Computed values

At the r2SCAN level, Pm$_{3}$Al (space group #194) shows a B$_{0}$ of 47 GPa.
According to r2SCAN+D4, Th$_{2}$C (space group #166) has a magnetization M of 0.05 Bohr magnetons per atom.
At the r2SCAN+rVV10 level, LiUF$_{5}$ (space group #88) shows an E$_{form}$ of -3.82 eV atom⁻¹.
At the HSE06 level, C$_{12}$N$_{2}$F$_{10}$ (space group #15) shows a theoretical lowest direct bandgap of 2.91 eV.
According to r2SCAN, Nb3Co2Si (space group Fd-3m) has a shear modulus of elasticity of 61 GPa and an elastic modulus (E) of 166 GPa.
According to HSE06+D3, BaSn$_{2}$Cl$_{6}$ (space group #12) has a magnetization M of 0.00 Bohr magnetons per atom.
At the r2SCAN level, baddeleyite-type HfO$_{2}$ (remark: without LO-TO splitting) shows a highest Γ-point phonon frequency of 770 1/cm. Measurements on it find a highest zone-centre phonon of 773 cm⁻¹ (Raman scattering).
According to r2SCAN, the (1 0 0) surface of rock-salt CdO has an ionization potential of 4.98 eV.
At the the study of doping limits (r2SCAN+rVV10, against HSE06's band edges) level, Cu$_{3}$Ga$_{3}$Te$_{4}$Se$_{2}$ (space group #5) shows an n-type pinning energy below the CBM of 0.69 eV and a Fermi-level limit for hole doping, measured upward from the top of the valence band of -0.30 eV.
According to r2SCAN (on a learned potential's structures, which DFT didn't relax again where its forces were small, with any size correction from that potential's own relaxations), LiYF$_{4}$ (space group #88) has a 3D F vacancy migration barrier of 0.489 eV.
At the r2SCAN level, ThRuSi3 (space group I4mm) shows a mass density of 7.83 g/cm3, an energy above the lowest-energy combination of other phases of -27 meV per atom, a cohesive energy (E$_{coh}$) of 5.99 eV atom⁻¹ and a Fermi-level density of states of 0.32 per eV per atom.
At the r2SCAN level, Y$_{7}$TaPd$_{40}$Sn$_{8}$ (space group #139) shows a magnetization M of 0.00 Bohr magnetons per atom.
According to r2SCAN+rVV10, the (0 0 1) surface of Zr$_{3}$As (space group #86) has a work function of 3.85 eV.
According to r2SCAN, LiYbO2 (space group I41/amd) has an E$_{form}$ of -2.91 eV atom⁻¹.
At the r2SCAN level, Bi$_{3}$InO$_{6}$ (space group #36) shows a magnetization M of 0.00 Bohr magnetons per atom.
At the r2SCAN level, the (1 1 0) surface of Ti$_{4}$TaV (space group #12) shows a surface energy per unit area of 2.12 J m-2.
At the HSE06 level, KTlCO$_{3}$ (space group #164) shows a theoretical VBM–CBM gap of 3.20 eV.
At the RPBE level, InSn3Bi (space group P21/m) (remark: on (101)) shows an EDL capacitance calculated with the RPBE functional of 16.8 μF/cm² and a RPBE potential of zero charge U$_{PZC}$ of -0.84 V.
According to HSEsol, SrCa3Ni4(SO4)8 (space group C2) (remark: the magnetic order is undecided) has a magnetization M of 0.00 Bohr magnetons per atom.
At the r2SCAN level, Hg (space group #191) shows a shear modulus of elasticity of 3 GPa and an elastic modulus (E) of 8 GPa. In the lab, Hg (solid, R-3m) shows a Young's modulus of 27.4 GPa (83 K).
At the r2SCAN level, Nb$_{2}$O$_{5}$ (space group #5) shows a magnetization M of 0.00 Bohr magnetons per atom.
At the r2SCAN level, the (1 0 0) surface of Sc$_{2}$Au$_{2}$Sn (space group #127) shows a surface energy per unit area of 1.19 J m-2.
At the r2SCAN level, Sc$_{3}$Mg$_{3}$Pt$_{2}$ (space group #123) shows a mass density of 6.08 g/cm3, an energy above the lowest-energy combination of other phases of 67 meV per atom, a cohesive energy (E$_{coh}$) of 4.25 eV atom⁻¹ and a Fermi-level density of states of 0.46 per eV per atom.
According to r2SCAN, the (10$\bar{1}$0) surface of D019 ZrNi$_{3}$ (space group #194) (NM calculation) has a work function of 3.86 eV.